{"formula": "ThFe3Al2", "sg": "Cmmm", "xc": "DFT (r2SCAN)", "formation energy from the elements [eV/atom]": -0.23}
{"formula": "barium titanium borate", "sg": "P6_3/m", "xc": "r2SCAN+rVV10", "formation energy from the elements [eV/atom]": -3.09}
{"formula": "Cs2AgCuO2", "sg": "Imm2", "xc": "DFT (r2SCAN)", "formation energy from the elements [eV/atom]": -0.96}
{"formula": "scandium thiophosphate", "sg": "P-1", "xc": "r2SCAN+rVV10", "formation energy from the elements [eV/atom]": -1.09}
{"formula": "Nb9Rh", "sg": "P4/m", "xc": "DFT (PBE)", "formation energy from the elements [eV/atom]": -0.12}
{"formula": "ZnNiF5", "sg": "C2/c", "xc": "r2SCAN+U", "formation energy from the elements [eV/atom]": -2.12}
{"formula": "Rb3BiF6", "sg": "R-3", "xc": "DFT (r2SCAN)", "formation energy from the elements [eV/atom]": -2.82}
{"formula": "CaRh6As3Te", "sg": "P-6m2", "xc": "DFT (PBEsol)", "formation energy from the elements [eV/atom]": -0.58}
{"formula": "FeZrBr6", "sg": "C2/c", "xc": "r2SCAN+U", "formation energy from the elements [eV/atom]": -1.32}
{"formula": "EuPd2Sb2", "sg": "P4/nmm", "xc": "DFT (r2SCAN)", "formation energy from the elements [eV/atom]": -0.84}
{"formula": "Eu2Ir3PtSi4", "sg": "P-4m2", "xc": "DFT (PBE)", "formation energy from the elements [eV/atom]": -0.96}
{"formula": "KNaThF6", "sg": "P3", "xc": "DFT (r2SCAN)", "formation energy from the elements [eV/atom]": -3.85}
{"formula": "NdSn4Sb4", "sg": "P3m1", "xc": "DFT (PBEsol)", "formation energy from the elements [eV/atom]": -0.24}
{"formula": "LiRhPtGa", "sg": "F-43m", "xc": "DFT (r2SCAN)", "formation energy from the elements [eV/atom]": -0.73}
{"formula": "LaRh4B4", "sg": "P42/n", "xc": "DFT (r2SCAN)", "formation energy from the elements [eV/atom]": -0.65}
{"formula": "CsTaB2O6", "sg": "Cm", "xc": "r2SCAN+rVV10", "formation energy from the elements [eV/atom]": -2.82}
{"formula": "ordered In0.4Al0.6F3", "sg": "P-6m2", "xc": "DFT (r2SCAN)", "formation energy from the elements [eV/atom]": -3.35}
{"formula": "Na2NiF5", "sg": "C2/c", "xc": "r2SCAN+U", "formation energy from the elements [eV/atom]": -2.50}
{"formula": "rock-salt cesium fluoride", "xc": "r2SCAN+rVV10", "formation energy from the elements [eV/atom]": -2.92, "experiment": "formation enthalpy = -553.4 kJ/mol, or -2.868 eV/atom (298.15 K, evaluated thermochemical data)"}
{"formula": "ReSb2O5", "sg": "C2", "xc": "DFT (PBEsol)", "formation energy from the elements [eV/atom]": -1.30}
{"formula": "iron thiogallate", "sg": "I-42m", "xc": "r2SCAN+rVV10", "formation energy from the elements [eV/atom]": -0.75}
{"formula": "NiAuSb2", "sg": "P-3m1", "xc": "DFT (r2SCAN)", "formation energy from the elements [eV/atom]": -0.14}
{"formula": "actinium trifluoride", "sg": "P6_3/m", "xc": "DFT (r2SCAN)", "formation energy from the elements [eV/atom]": -4.51}
{"formula": "Ba2SmCu3O6", "sg": "P4/mmm", "xc": "DFT (r2SCAN)", "formation energy from the elements [eV/atom]": -2.12}